Computed values

compound; space group; case; measured; functional; volume per atom [A^3/atom]
orthorhombic GaO; Imm2, orthorhombic; -; -; DFT-PBEsol; 15.3
monoclinic Bi₃K₃TeS₂Se₃; Cm, monoclinic; -; -; optB86b-vdW; 30.1
tetragonal InZn₂Zr₃; P4/mmm, tetragonal; -; -; DFT (r2SCAN); 19.5
rhombohedral ZnIn2S4; R3m; +1% biaxial strain in the (0001) plane; unstrained ZnIn2S4 (R3m): volume = 22.65 Å³/atom (diffraction); optB88-vdW+U; 23.5
tetragonal CuO; P4₂/mmc, tetragonal; -; CuO (C2/c): volume = 10.13 Å³/atom (diffraction); CHGNet 0.3.0 (machine-learned potential); 11.1
tetragonal ordered YSc₀.₅In₀.₅N₂; I4/mmm, tetragonal; external pressure of 9 GPa; -; DFT-PBEsol; 12.6
orthorhombic ordered AlSnSe₁.₅S₀.₅; Fmm2, orthorhombic; -3% uniaxial strain parallel to [010]; -; DFT (r2SCAN); 25.5
triclinic ordered CuIn₀.₅Al₀.₅SeS; P1, triclinic; -; -; hybrid DFT (HSE06); 21.7
Mg2CdTe3; Cc; -; -; SevenNet-0 (machine-learned potential); 35.0
Na5InO4; P2/m; -; -; r2SCAN+rVV10; 12.7
rock-salt MgSe; Fm-3m, cubic; -; -; PBEsol+D3; 20.2
orthorhombic CrLiO₂; Cmcm, orthorhombic; -; CrLiO2 (R-3m): volume = 8.76 Å³/atom (diffraction); hybrid DFT (HSE06); 8.9
rhombohedral AlCdSbSe; R3m, rhombohedral; under biaxial strain of -2.4% in the (0001) plane; -; DFT (r2SCAN); 28.1
BaSiO3; R-3m; -4.5% uniaxial strain along [1-100]; -; DFT-PBEsol; 11.4
cubic NiZnScMg; F-43m, cubic; -; -; DFT (r2SCAN); 16.0
monoclinic ordered Al₀.₂₅Ga₀.₇₅P₀.₅Sb₀.₅; C2, monoclinic; under biaxial strain of -2% in the (100) plane; -; PET-OMAD-S (machine-learned potential); 23.4
tetragonal Al₄PtRh₃; P4/mmm, tetragonal; -; -; WC; 13.6
rhombohedral ordered Si₀.₅Ge₀.₂₅Sn₀.₂₅; R3m, rhombohedral; under biaxial strain of +0.8% in the (0001) plane; -; GFN1-xTB (tight binding); 24.9
tetragonal ordered GaAs₀.₂₅P₀.₂₅Sb₀.₅; I-4, tetragonal; -; -; DFT-PBEsol; 24.7
CsCl-type AlRu; -; -; volume = 13.39 Å³/atom (diffraction); HSEsol; 12.9
MgTaCu4; F-43m; -; -; EAM (force field); 14.5
monoclinic ordered RbIn₀.₅Ga₀.₅S₂; P2/m, monoclinic; -; -; optPBE-vdW; 24.8
Ti2ZnGe3; Amm2; +1% biaxial strain in the (100) plane; -; PET-OMAD-S (machine-learned potential); 15.5
trigonal SnTiS₄; P-3m1, trigonal; under biaxial strain of +1.5% in the (0001) plane; -; rev-vdW-DF2; 21.5
orthorhombic ordered ZrVAl₀.₇₅Ga₀.₂₅; Amm2, orthorhombic; -; -; DFT-PBEsol; 17.1
cubic NbAlBa₂O₆; Fm-3m, cubic; -; -; N12-SX; 12.6
tetragonal ordered La₂Si₀.₅Ge₀.₅S; I-4m2, tetragonal; -; -; r2SCAN+SOC; 28.3
orthorhombic ZnHgBeTe₃; Imm2, orthorhombic; -; -; MACE-MPA-0 (machine-learned potential); 29.4
tetragonal HfZnN₂; I4₁/amd, tetragonal; -; -; PET-OMat-S (machine-learned potential); 11.6
tetragonal CuPtIr; P4/nmm, tetragonal; -; -; DFT-PBEsol; 13.5
orthorhombic Pd₅V; Cmmm, orthorhombic; -; -; BEEF-vdW; 15.3
rhombohedral CuIrBa₂; R3m, rhombohedral; -; -; PET-OMAD-S (machine-learned potential); 34.6